First-principles data

LaYO3 (R32); r²SCAN; V/N: 16.0 Å³/atom
carbon (R$\bar{3}$m, #166); LDA; V/N: 8.4 Å³/atom [measured: C (Fd-3m): volume 5.67 Å³/atom (diffraction)]
disodium selenate (Fddd, #70); r²SCAN; V/N: 13.7 Å³/atom [measured: volume 13.94 Å³/atom (diffraction)]
chalcopyrite silver aluminium diselenide (I$\bar{4}$2d, #122); LDA; V/N: 23.5 Å³/atom [measured: volume 23.83 Å³/atom (diffraction)]
LaNi$_2$P$_2$ (I4/mmm, #139); PET-OMat-S (machine-learned potential); V/N: 15.6 Å³/atom [measured: volume 15.47 Å³/atom (diffraction)]
MgCd2ZnTe4 (I-4); LDA; V/N: 31.3 Å³/atom
Y2ScInN4 (R-3m); PBEsol; V/N: 13.1 Å³/atom
In3GaSbP3 (R3m); r²SCAN; V/N: 26.4 Å³/atom
Bi$_2$Te$_2$Se (R3m, #160); LDA; V/N: 30.5 Å³/atom
VSnSe$_4$ (P2/m, #10); PBE+D3(BJ); V/N: 22.3 Å³/atom
Al2GaB3N3As3 (P-62m); optB88-vdW; V/N: 16.3 Å³/atom
Sr$_2$HfO$_4$ (Pbam, #55); PBE; V/N: 15.2 Å³/atom
Pt3Rh (Pm-3m); r²SCAN; V/N: 14.9 Å³/atom
YTaBr4Cl4 (P2); LDA; V/N: 27.8 Å³/atom
ordered In$_{0.5}$Ga$_{0.5}$As (Cm, #8); PET-OMat-S (machine-learned potential); V/N: 26.6 Å³/atom
AgP$_2$BiSe$_6$ (R$\bar{3}$, #148); PET-MAD-S 1.6+D3(BJ) (machine-learned potential); V/N: 25.6 Å³/atom [measured: volume 25.30 Å³/atom (293 K, diffraction)]
lanthanum orthotantalate (C2/m, #12); PBEsol; V/N: 16.5 Å³/atom [measured: LaTaO4 (Cmc21): volume 13.72 Å³/atom (diffraction)]
defect chalcopyrite cadmium selenogallate; LAK; V/N: 27.4 Å³/atom [measured: volume 25.28 Å³/atom (diffraction)]
TiNbSi$_4$ (Amm2, #38); PBE; V/N: 14.7 Å³/atom
In (Im-3m); PBE+D3; V/N: 27.1 Å³/atom [measured: In (I4/mmm): volume 25.49 Å³/atom (diffraction)]
ordered Zn$_{0.5}$Cd$_{0.5}$Te (Pmc2$_1$, #26); MACE-MPA-0 (machine-learned potential); V/N: 33.2 Å³/atom
ordered Zr$_{0.5}$Ti$_{0.5}$O$_2$ (P2$_1$2$_1$2, #18); PET-MAD-S 1.6 (machine-learned potential); V/N: 11.4 Å³/atom
ordered PbTe$_{0.75}$S$_{0.25}$ (Pm$\bar{3}$m, #221); PET-OMat-S (machine-learned potential); V/N: 33.6 Å³/atom
Mg$_{10}$CdPb (P$\bar{6}$2m, #189); MACE-MPA-0 (machine-learned potential); V/N: 23.2 Å³/atom
t-zirconium(IV) oxide; SevenNet-0 (machine-learned potential); V/N: 11.8 Å³/atom [measured: volume 11.13 Å³/atom (diffraction)]
Ge3Sn2SiN8 (Pm); PBE; V/N: 13.7 Å³/atom
YSc$_6$AlN$_8$ (Fm$\bar{3}$m, #225); PET-MAD-S 1.6 (machine-learned potential); V/N: 11.3 Å³/atom
BeCo$_2$Si (Fm$\bar{3}$m, #225); PBEsol; V/N: 9.3 Å³/atom
calcium bromide chloride (P2/m, #10); PBEsol; V/N: 30.1 Å³/atom
YCo2Au2As2 (Pm); PET-OMat-S (machine-learned potential); V/N: 17.2 Å³/atom
NiAg$_3$ (Pm$\bar{3}$m, #221); PET-OMat-S (machine-learned potential); V/N: 16.0 Å³/atom
hcp aluminium (P6$_3$/mmc, #194); EAM (force field); V/N: 17.1 Å³/atom [measured: Al (Fm-3m): volume 16.60 Å³/atom (diffraction)]